Computed values

crystal, space group, method, atomic volume [Å^3/atom], measured
beta-HgS, F-43m, r2SCAN, 26.1, volume 25.05 Å³/atom (diffraction)
diamond (C), -, PBEsol, 5.6, "volume 5.67 Å³/atom (313 K, diffraction)"
Sn2PbSiGe4, Pm, GFN1-xTB (tight binding), 27.7, -
triclinic ordered Cd0.1Hg0.7Zn0.2Te, P1, Stillinger-Weber (force field), 32.6, -
alpha-Ga2O3, -, LDA, 9.6, "Ga2O3 (C2/m): volume 10.44 Å³/atom (273 K, diffraction)"
monoclinic ordered In0.25Ga0.25Al0.5P, Cm, PET-OMat-S (machine-learned potential), 22.1, -
Ga2PAs, P3m1, PBE+D3(BJ), 21.9, -
tetragonal SnZrBa2O6, P4/mmm, SevenNet-0 (machine-learned potential), 15.0, -